Compound  Space group  System  experimental value  Functional  Atomic volume [Å³/atom]
PbHfO2S  P4/mmm  -  -  GGA-PBEsol  17
C15 TiCo$_{2}$  -  -  volume = 12.55 Å³/atom (diffraction)  GGA-PBEsol  12
Cd5Zn3SSe7  R3m  -2.4% biaxial strain in the (0001) plane  -  PET-OMat-S (machine-learned potential)  26
2H-aluminium nitride  -  -  volume = 10.43 Å³/atom (diffraction)  SCAN  10
tetragonal Sc$_{2}$GaAlN$_{4}$  I4/mmm  -  -  PET-MAD-S 1.6 (machine-learned potential)  10
rhombohedral CdMgTe$_{2}$  R3m  -  -  GGA-PBEsol  34
monoclinic GeSnO$_{4}$  C2  -  -  GGA-PBEsol  19
rhombohedral AgTaP$_{2}$  R$\bar{3}$m  -  -  PET-OMAD-S (machine-learned potential)  16
RuNbO4  Cmmm  -  -  MACE-MPA-0 (machine-learned potential)  12
tetragonal TiSn$_{2}$  I4/mcm  -  -  r²SCAN  23
tetragonal pentamolybdenum trisilicide  I4/mcm  +3% isotropic strain within the (110) plane  unstrained Mo5Si3 (I4/mcm): volume = 14.17 Å³/atom (diffraction)  GGA-PBEsol  15
orthorhombic TiNbGa$_{2}$  Pmmm  -2.25% isotropic strain within the (001) plane  -  GGA-PBE  16
D022 TiAl3  I4/mmm  -  -  GGA-PBEsol  16
monoclinic CoPd$_{2}$NiGe$_{4}$  Pm  -1% isotropic strain within the (001) plane  -  GGA-PBE  15
hexagonal La2O2S  P-3m1  -  volume = 19.70 Å³/atom (diffraction)  PET-OMat-S (machine-learned potential)  20
cubic CdSrHg$_{2}$  Fm$\bar{3}$m  -  -  GGA-PBEsol  25
BaSrHfZrO6  F-43m  -  -  MACE-MPA-0 (machine-learned potential)  15
monoclinic PdIn$_{2}$Cu$_{3}$Sn$_{2}$  Pm  -  -  PET-OMat-S (machine-learned potential)  19
orthorhombic-I hafnium(IV) oxide  -  -  volume = 11.04 Å³/atom (diffraction)  CHGNet 0.3.0 (machine-learned potential)  12
tetragonal diplatinum silicide  -  under uniaxial strain of +0.5% in the [001] direction  unstrained Pt2Si (I4/mmm): volume = 15.49 Å³/atom (diffraction)  CHGNet 0.3.0 (machine-learned potential)  16
PtCuAl2  P2/m  +3% biaxial strain in the (001) plane  -  MACE-MPA-0 (machine-learned potential)  15
orthorhombic HfSiO$_{4}$ (hafnium(IV) silicate)  Fmmm  -  HfSiO4 (I41/amd): volume = 10.73 Å³/atom (diffraction)  SevenNet-0 (machine-learned potential)  24
hexagonal MoCrS$_{4}$  P$\bar{6}$m2  -1.2% isotropic strain within the (0001) plane  -  SevenNet-0+D3(BJ) (machine-learned potential)  16
β-quartz germanium(IV) oxide  -  -  GeO2 (P42/mnm): volume = 9.21 Å³/atom (diffraction)  RPBE  17
A15 Nb3Ge  Pm-3n  -2% biaxial strain in the (110) plane  unstrained Nb3Ge (Pm-3n): volume = 17.25 Å³/atom (diffraction)  PET-OMat-S (machine-learned potential)  17
trigonal Se (elemental selenium)  P3$_{1}$21  -  volume = 27.26 Å³/atom (diffraction)  PBE+D3(BJ)  24
tetragonal BaIn$_{2}$SnO$_{6}$  P4/mmm  -  -  GGA-PBEsol  14
tetragonal BiSbO$_{4}$ (bismuth antimonate)  P$\bar{4}$m2  -  BiSbO4 (C2/c): volume = 12.86 Å³/atom (293 K, diffraction)  GGA-PBE  13
Pb3Cd3S2Se4  P4mm  -1.6% biaxial strain in the (110) plane  -  GGA-PBE  26
orthorhombic SnGe$_{2}$O$_{6}$  C222  -  -  RPBE  19
ceria (ceric oxide)  Fm$\bar{3}$m  -  volume = 13.18 Å³/atom (298 K, diffraction)  PET-OMat-S+D3(BJ) (machine-learned potential)  13
SnSi4Ge5  R3m  -2% biaxial strain in the (0001) plane  -  GFN1-xTB (tight binding)  23